Computed values

BaBi3Fe3TiO12 (R3) by r²SCAN+U, with HSE06's ε∞ → static dielectric constant 43.1; vs experiment: Bi0.75Ba0.25Fe0.75Ti0.25O3 (alloy): static permittivity = 557 (ceramic, doped with 0.1 wt% MnO2)
Sc4O4TeS2 (Amm2) by r2SCAN → shear modulus 47 GPa, Young's modulus 124 GPa
Al8SbAs7 (F-43m) by r²SCANh, of the electrons alone, at long wavelengths → birefringence 0.000, refractive index 2.854
BaTe2O6 (Cmcm) by r²SCAN+rVV10 → shear modulus 41 GPa, Young's modulus 107 GPa
LaFe3(BO3)4 (R32), temperature: 600 by HSE06 (remark: without scattering by spins) → lattice thermal conductivity in its best direction at 600 K by the Boltzmann equation in HSE06 2.41 W/(m K), mean lattice thermal conductivity with one isotope of each element at 600 K by the Boltzmann equation in HSE06 2.32 W/(m K), lattice thermal conductivity along a at 600 K by the Boltzmann equation in HSE06 2.41 W/(m K), lattice thermal conductivity along b at 600 K by the Boltzmann equation in HSE06 2.41 W/(m K), lattice thermal conductivity along c at 600 K by the Boltzmann equation in HSE06 2.07 W/(m K)
TlPaO3(110) surface (Pm-3m) by PBEsol → surface energy 0.92 J/m²
Pt2Sn3 (P63/mmc) by r2SCAN → shear modulus 35 GPa, Young's modulus 97 GPa
BaNb5O8 (P4/m) by r2SCAN → bulk modulus 187 GPa
Ti4WC5 (I4/m) by r2SCAN → volume 10.1 Å³ per atom
UNi4Pt (F-43m) by Meep, on r²SCAN → wire-grid extinction ratio at 365 nm 30.4 dB, wire-grid transmittance at 365 nm 67 %
Sc6GeTe5 (C2/m) by r²SCAN+rVV10 → formation energy -1.31 eV per atom
monoclinic NaNiO2, temperature: 300 by Boltzmann equation in the hybrid HSE06 (remark: without scattering by spins) → mean lattice thermal conductivity at 300 K by the Boltzmann equation in HSE06 17.53 W/(m K), lattice thermal conductivity in its worst direction at 300 K by the Boltzmann equation in HSE06 7.73 W/(m K), ratio of the best direction's lattice thermal conductivity to the worst's at 300 K by the Boltzmann equation in HSE06 4.25
Sr5CaO6 (C2/m) by r2SCAN → lattice thermal conductivity along a at 300 K by the Boltzmann equation in r2SCAN 6.83 W/(m K), lattice thermal conductivity along b at 300 K by the Boltzmann equation in r2SCAN 6.72 W/(m K), lattice thermal conductivity along c at 300 K by the Boltzmann equation in r2SCAN 6.60 W/(m K), free path beyond which half of the heat is carried at 300 K by the Boltzmann equation in r2SCAN 59.0 nm, mean lattice thermal conductivity with one isotope of each element at 300 K by the Boltzmann equation in r2SCAN 6.63 W/(m K), share of the heat-carrying phonons' scattering that is by four-phonon collisions at 300 K by the Boltzmann equation in r2SCAN 7.7 %
Ti5AlSb2 (I4/mcm) by r2SCAN → magnetic moment 0.00 μB per atom
Sc8C3OS4 (R-3m) by r²SCAN, for the best-conducting or the mean polarisation → energy of the lowest plasmon for the best-conducting or the mean polarisation 1.28 eV
ZrO2 (Pca21) by r2SCAN → lattice thermal conductivity in its best direction at 300 K by the Boltzmann equation in r2SCAN 9.73 W/(m K), rise in the lattice thermal conductivity in r2SCAN at 300 K with one isotope of each element 1.01 %
ThOs2Si2 (I4/mmm) by rev-vdW-DF2 → formation energy -0.75 eV per atom
Ba3FeNb2O9 (P-3m1) by r²SCAN+U → formation energy -3.09 eV per atom
chalcopyrite MgGeAs2 by HSE06 with spin-orbit coupling, on the junction's k-mesh → computed band gap of the junction's crystal, with spin-orbit coupling 1.45 eV
ZrRhSb(210) surface (F-43m) by r2SCAN (remark: may be polar) → surface energy 1.87 J/m²
Ge2Te3 (R-3m) by HSE06 with spin-orbit coupling → band gap by HSE06 with spin-orbit coupling 0.00 eV, inversion energy by HSE06 (negative if inverted) -0.91 eV, topological band gap by HSE06 0.00 eV
brizziite (NaSbO3) by full matrix elements in PBEsol, on HSE06's bands → hole mobility from full matrix elements 0.0 cm²/(V s)
B-type Sc2O3 (C2/m) by r2SCAN → density 4.14 g/cm³, energy above competing phases 66 meV/atom, cohesive energy 7.11 eV/atom; vs experiment: density = 4.163 g/cm³ (monoclinic); Sc2O3 (Ia-3): cohesive energy = 7.03 eV per atom (with the zero-point motion left in, extrapolated to 0 K, from enthalpies of formation and atomisation)
LaCuS2(11-1) surface (P21/c) by r2SCAN → surface energy 0.47 J/m²